We ran DFT (PBE) on ScTaFe4 [#186] and found that its formation energy is -0.23 eV per atom.

When ZrTi3O8 [#21] is calculated with DFT (PBEsol), the volume per atom is 12.1 Å³ per atom.

We ran PBE+D3 on 2H delafossite copper aluminum oxide (remark: doubtful: it includes the strain energy of another functional's geometry) and found that its ΔE relative to P3m1 is -498.2 meV atom⁻¹.

When ScB7N8 [Cm] (+3% uniaxial strain along [010], other dimensions held) is calculated with SevenNet-0+D3(BJ) (machine-learned potential), the ΔE vs. the undeformed cell is 15.97 meV atom⁻¹ and the uniaxial stress (tension positive) is 17.86 GPa.

We ran r2SCAN meta-GGA on NaCuAs [#194] and found that its volume per atom is 20.5 Å³ per atom.

When BaSrHf2O6 [P4/mmm] (+1.5% shear strain between [110] and [001]) is calculated with GLLB-SC (remark: doubtful), the direction-averaged hole mass mh (harmonic mean) is 1.468 m_e.

We ran PBE0 on cobalt antimony sulfide (CoSbS) [#198] (under biaxial strain of -1.6% in the (001) plane) and found that its computed minimum direct band gap is 2.245 eV. Experiment gives unstrained CoSbS (Pbca) a band gap of 0.69 eV (thermal gap from high-temperature resistivity, Arrhenius fit of resistivity).

When InPbSi [#194] is calculated with DFT (PBEsol), the volume per atom is 23.9 Å³ per atom.

When orthorhombic silver sulfate (under biaxial strain of -3% in the (100) plane) is calculated with DFT (PBEsol), the ΔE vs. the undeformed cell is 6.263 meV atom⁻¹ and the average of the two in-plane principal stresses (tension taken as positive) is -2.354 GPa.

We ran DFT-LDA on C15 ZrNi2 and found that its density of states within about 0.2 eV of the Fermi energy is 1.017 states/eV per atom.

We ran RPBE on InAuPdSb [#216] and found that its density of states within about 0.2 eV of the Fermi energy is 0.758 states/eV per atom and its mean Fermi speed is 5.230 10⁵ m/s.

We ran DFT (PBEsol) on Hf2Ta3V2C7 [#160] and found that its volume per atom is 10.7 Å³ per atom.

We ran DFT (PBEsol) on lanthanum zinc titanate (La2ZnTiO6) [#148] (-3% biaxial strain in (0001), no Poisson relaxation) and found that its direction-averaged hole mass mh (harmonic mean) is 0.816 m_e, its ΔE vs. the undeformed cell is 32.01 meV atom⁻¹ and its average of the two in-plane principal stresses (tension taken as positive) is -14.68 GPa.

When ScInN2 [#187] (+1.2% strain applied along the [0001] axis) is calculated with DFT (PBE), the computed minimum direct band gap is 0.496 eV.

When rock-salt gallium arsenide is calculated with DFT-LDA, the bulk modulus is 87 GPa. When GaAs (zincblende, F-43m) is measured, the bulk modulus is 75.3 GPa.

When W2SeTe3 [Pm] is calculated with DFT-LDA, the density of states within about 0.4 eV of the Fermi energy is 0.270 states/eV per atom.

When SnSiO4 [#82] (at the lattice parameters of GeSiO4) is calculated with DFT (PBEsol), the mean nearest-neighbour distance is 1.684 angstrom and the mean Sn-site bond distance (CN = 4) is 1.942 angstrom.

We ran rSCAN on CrSBr [Pmmn] (-0.8% uniaxial strain along [001]) and found that its maximum local spin moment is 2.876 μB. When CrSBr (Pmmn) is measured, the ordered moment is 3.09 μB (for Cr, at 1.8 K, by neutron diffraction, on a powder).

We ran PET-OMat-S (machine-learned potential) on Bi2RuTiO6 [#148] and found that its bulk modulus is 134 GPa.

We ran PBE+D3(BJ) on Hg2Ga2Se3Te [P3m1] and found that its formation energy is -0.16 eV per atom.

We ran DFT (PBEsol) on GeSiN2O [#4] (under biaxial strain of -1.5% in the (010) plane) and found that its lattice parameter along the a axis is 5.292 angstrom, its unit cell dimension b is 5.001 angstrom, its c-axis lattice parameter is 5.308 angstrom, its density is 3.832 g/cm^3, its mean nearest-neighbour distance is 1.694 angstrom and its minimum distance from Si to its nearest neighbors is 1.632 angstrom.

We ran HSE06 hybrid DFT on an isolated sheet of hafnium diselenide (HfSe2) and found that its computed bandgap is 1.34 eV.

When Co3InN [#221] is calculated with PET-OMat-S (machine-learned potential), the formation energy is -0.07 eV per atom.

When an isolated sheet of Hf4Se3S5 is calculated with DFT (PBEsol), the computed bandgap is 0.61 eV.